First-principles data

1. In$_{4}$C$_{3}$ [R-3m, No. 166]: MACE-MPA-0 (machine-learned potential) (remark: without LO-TO splitting) maximum zone-center phonon frequency (no LO-TO splitting) 350 1/cm
2. C2BiO3 [C2/m], -1.6% biaxial strain in the (100) plane: MACE-MPA-0+D3(BJ) (machine-learned potential) ΔE vs. the undeformed cell 3.173 meV per atom, mean in-plane stress (negative in compression) -2.284 GPa
3. Cs$_{4}$KCuO$_{2}$Te [P4/mmm, No. 123]: r²SCAN+D4 (remark: without LO-TO splitting) maximum zone-center phonon frequency (no LO-TO splitting) 608 1/cm
4. Cs$_{2}$AgAuTiS$_{4}$ [C222, No. 21]: PET-MAD-S 1.6 (machine-learned potential) shear sound speed (polycrystalline) 1.799 km/s, θ$_{D}$ from the mean sound velocity 196.4 K
5. V$_{4}$Mo$_{3}$W [Fmmm, No. 69]: HSEsol mean atomic volume 14.0 Å^3/atom
6. Hf$_{2}$CoPtGe$_{2}$ [P3m1, No. 156]: r2SCAN formation energy -0.75 eV per atom
7. SC16 gallium(III) arsenide, +3% uniaxial strain parallel to [001]: PBEsol ΔE vs. the undeformed cell 5.922 meV per atom, uniaxial stress (tension positive) 3.081 GPa
8. MgCd3HgTe5 [R3m]: r2SCAN reciprocal of the direction-averaged inverse hole effective mass 0.185 m_0
9. zinc telluride [P6$_{4}$22, No. 181], -1.6% uniaxial strain parallel to [1-100]: PET-MAD-S 1.6 (machine-learned potential) ΔE vs. the undeformed cell 1.663 meV per atom, uniaxial stress (tension positive) -1.240 GPa
10. Mg2SiGeAs4 [I-4]: LDA enthalpy of mixing ΔH$_{mix}$ from the I-42d end members MgSiAs$_{2}$ and MgGeAs$_{2}$ -0.418 meV per atom
11. bismuth fluoride [Cmcm, No. 63]: PBEsol+D3(BJ) mean atomic volume 13.2 Å^3/atom [measured: BiF3 (Fm-3m): volume 12.09 Å³/atom (295 K, diffraction)]
12. SiGe$_{3}$ [Imm2, No. 44]: GFN1-xTB (tight binding) maximum zone-centre vibrational frequency of the computational cell 323.4 1/cm, ΔE$_{mix}$ vs. P63/mmc Si and P63/mmc Ge -34.59 meV per atom
13. ZrRh3B [Pm-3m]: GAM computed energy gap 0.00 eV
14. CdMnSn [P4/nmm, No. 129]: rev-vdW-DF2 (remark: not the ground state) DOS within ~0.4 eV of E$_{F}$ 0.739 states/eV per atom, highest spin moment of any atom 3.311 Bohr magnetons
15. LaCaSi$_{4}$ [P6/mmm, No. 191]: r2SCAN computed energy gap 0.00 eV
16. HgMoO4 [C2/c], +2.4% uniaxial strain along [100]: WC mean atomic volume 13.1 Å^3/atom [measured: unstrained HgMoO4 (C2/c): volume 13.58 Å³/atom (diffraction)]